Simulation summary

SrAu₆Ga₄ (P-6m2), indium replacing gallium (InGa) (9-fold site), sublattice concentration 1/12 by r2SCAN -> lattice parameter along the a axis 7.469 Å, cell length c 4.368 Å, average bond length at the dopant site (9 nearest neighbors) 2.876 Å, change in average atomic volume 1.632 %
LiWF₆ (Fm-3m), magnesium replacing lithium (MgLi), sublattice concentration 1/4 by r2SCAN -> lattice parameter along the a axis 7.821 Å, average bond length at the dopant site (6 nearest neighbors) 1.956 Å, change in average atomic volume 1.440 %
AuZn₅ (P-62m), aluminum replacing zinc (AlZn) (next to 3 Au and 9 Zn), 3.33% Al doping by r2SCAN -> lattice parameter along the a axis 4.692 Å, cell length c 4.615 Å, average bond length at the dopant site (12 nearest neighbors) 2.756 Å, change in average atomic volume 1.076 %
α-GeTe (R3m) by r2SCAN -> lattice parameter along the a axis 4.188 Å, cell length c 11.03 Å [measured: a = 4.164, c = 10.69 Å (rhombohedral, 298 K, hexagonal axes)]
Be₂CdSe₃ (Fdd2), phosphorus replacing selenium (PSe) (next to 3 Be and 1 Cd), sublattice concentration 1/12 by r2SCAN -> lattice parameter along the a axis 7.782 Å, lattice constant b 23.44 Å, cell length c 10.69 Å, average bond length at the dopant site (4 nearest neighbors) 2.269 Å, change in average atomic volume -1.107 %
Ag3AsS4 (Pmn21), Ru substituting for Ag (site 2 of 2), 1 in 12 by r2SCAN -> lattice parameter along the a axis 7.868 Å, lattice constant b 6.942 Å, cell length c 6.680 Å, average bond length at the dopant site (4 nearest neighbors) 2.182 Å, change in average atomic volume 0.833 %
Ga₃N₂P (P3m1) by r2SCAN -> lattice parameter along the a axis 3.396 Å, cell length c 8.449 Å
hexagonal HfB₂ by r2SCAN -> lattice parameter along the a axis 3.136 Å, cell length c 3.480 Å [measured: a = 3.141 Å (hexagonal)]
YHfSb (P4/nmm) by r2SCAN -> lattice parameter along the a axis 4.286 Å, cell length c 8.175 Å, mass density 8.607 g/cm^3, average nearest-neighbour interatomic distance 3.059 Å, smallest interatomic separation 3.030 Å
CsCl-type RhIn, lead replacing rhodium (PbRh), sublattice concentration 1/16 by r2SCAN -> lattice parameter along the a axis 3.240 Å, average bond length at the dopant site (8 nearest neighbors) 2.946 Å, change in average atomic volume 3.365 %
Ti3GaO (Cmcm) by r2SCAN -> lattice parameter along the a axis 3.106 Å, lattice constant b 10.51 Å, cell length c 8.221 Å, mass density 5.674 g/cm^3, average nearest-neighbour interatomic distance 2.210 Å, smallest interatomic separation 2.103 Å [measured: a = 3.095, b = 10.644, c = 8.321 Å (on the paper's own axes)]
Pb₃CdSeTe₃ (Pmmm), gallium replacing cadmium (GaCd), sublattice concentration 1/4 by r2SCAN -> lattice parameter along the a axis 4.451 Å, lattice constant b 6.372 Å, cell length c 8.937 Å, change in average atomic volume -0.312 %
BiTaO4 (P-1), C substituting for O (site 8 of 8), 1 in 16 by HSE06 -> lattice parameter along the a axis 5.710 Å, lattice constant b 7.769 Å, cell length c 7.779 Å, average bond length at the dopant site (3 nearest neighbors) 2.355 Å, change in average atomic volume 2.288 %
Ag2Zn5Al (I4/mmm), Li substituting for Zn (next to 4 Ag, 2 Al and 6 Zn), 1 in 20 by r2SCAN -> lattice parameter along the a axis 5.546 Å, cell length c 7.827 Å, average bond length at the dopant site (12 nearest neighbors) 2.773 Å, change in average atomic volume -0.469 %
Nb2RuIr3 (P2/m) by r2SCAN -> lattice parameter along the a axis 3.899 Å, lattice constant b 3.885 Å, cell length c 6.307 Å, mass density 15.78 g/cm^3, average nearest-neighbour interatomic distance 2.710 Å, average distance between Ru and its 12 nearest neighbours 2.739 Å
In6Se5S (P3m1), Ga substituting for In (site 2 of 6), 1 in 18 by r2SCAN+D3(BJ) -> lattice parameter along the a axis 3.984 Å, cell length c 25.07 Å, average bond length at the dopant site (4 nearest neighbors) 2.513 Å, change in average atomic volume -0.959 %
CuSiO3 (Pmma), Mo substituting for Si, 1 in 8 by r2SCAN+rVV10 (remark: not the ground state) -> lattice parameter along the a axis 8.254 Å, lattice constant b 2.875 Å, cell length c 4.771 Å, average bond length at the dopant site (4 nearest neighbors) 1.866 Å, change in average atomic volume 1.071 %
Sn2Te3 (R-3m), Br substituting for Te (3-fold site), 1 in 21 by r2SCAN+rVV10 -> lattice parameter along the a axis 4.250 Å, cell length c 30.41 Å, average bond length at the dopant site (3 nearest neighbors) 3.017 Å, change in average atomic volume 0.443 %
1T-PtS2 (P-3m1), Fe substituting for Pt, 5.56% Fe by r2SCAN+rVV10 -> lattice parameter along the a axis 3.553 Å, cell length c 4.977 Å, average bond length at the dopant site (6 nearest neighbors) 2.308 Å, change in average atomic volume -2.880 %
AlB₂P₃ (P3m1), silicon replacing boron (SiB) (site 4 of 4), 25% Si doping by r2SCAN -> lattice parameter along the a axis 3.443 Å, cell length c 17.96 Å, average bond length at the dopant site (4 nearest neighbors) 2.234 Å, change in average atomic volume 6.872 %
MoCo₆Al (P-6m2), iron replacing cobalt (FeCo) (site 2 of 2), sublattice concentration 1/18 by PBEsol -> lattice parameter along the a axis 5.013 Å, cell length c 4.050 Å, average bond length at the dopant site (12 nearest neighbors) 2.508 Å, change in average atomic volume 0.352 %
Mg₃PtAl₃Ge₂ (P-62m), antimony replacing germanium (SbGe), sublattice concentration 1/6 by r2SCAN -> lattice parameter along the a axis 6.801 Å, cell length c 4.017 Å, average bond length at the dopant site (9 nearest neighbors) 2.908 Å, change in average atomic volume 2.138 %
IrCoNiAl₃ (Amm2) by r2SCAN -> lattice parameter along the a axis 2.923 Å, lattice constant b 4.119 Å, cell length c 12.33 Å
Ag₃PTe₄ (Pmn2₁), bromine replacing tellurium (BrTe) (site 3 of 3), 6.25% Br doping by r2SCAN -> lattice parameter along the a axis 8.766 Å, lattice constant b 7.627 Å, cell length c 7.267 Å, average bond length at the dopant site (4 nearest neighbors) 2.946 Å, change in average atomic volume -0.223 %
Cd₆S₄SeTe (P1), manganese replacing cadmium (MnCd) (next to 2 S, 1 Se and 1 Te), sublattice concentration 1/12 by r2SCAN -> lattice parameter along the a axis 4.253 Å, lattice constant b 7.347 Å, cell length c 11.24 Å, average bond length at the dopant site (4 nearest neighbors) 2.541 Å, change in average atomic volume -1.125 %
Nb₂Rh₃Zn (P4/mmm) by r2SCAN -> lattice parameter along the a axis 2.902 Å, cell length c 10.62 Å, mass density 10.40 g/cm^3, average nearest-neighbour interatomic distance 2.680 Å, smallest interatomic separation 2.610 Å
Ca₂SnO₄ (Pbam), magnesium replacing tin (MgSn), sublattice concentration 1/4 by r2SCAN -> lattice parameter along the a axis 5.778 Å, lattice constant b 9.580 Å, cell length c 3.274 Å, average bond length at the dopant site (6 nearest neighbors) 2.144 Å, change in average atomic volume -0.560 %
In₄Al₄P₃As₅ (Cm) by r2SCAN -> lattice parameter along the a axis 13.60 Å, lattice constant b 4.101 Å, cell length c 14.26 Å
V₃Ga₂N (P4₁32), fluorine replacing nitrogen (F_N), sublattice concentration 1/4 by r2SCAN -> lattice parameter along the a axis 6.607 Å, average bond length at the dopant site (6 nearest neighbors) 2.216 Å, change in average atomic volume 2.315 %
A15 Mo3Ge (Pm-3n), Fe substituting for Mo, 1 in 24 by r2SCAN -> lattice parameter along the a axis 4.926 Å, average bond length at the dopant site (14 nearest neighbors) 2.847 Å, change in average atomic volume -0.519 %
InGaAlP₃ (Cc) by HSE06 -> lattice parameter along the a axis 6.866 Å, lattice constant b 11.91 Å, cell length c 6.864 Å, mass density 3.822 g/cm^3, average nearest-neighbour interatomic distance 2.393 Å, conventional unit cell angle β 109.4 °
CrTi₂Ge₂ (P4/mbm), tantalum replacing titanium (TaTi), sublattice concentration 1/12 by r2SCAN -> lattice parameter along the a axis 6.425 Å, cell length c 3.609 Å, average bond length at the dopant site (6 nearest neighbors) 2.663 Å, change in average atomic volume 0.267 %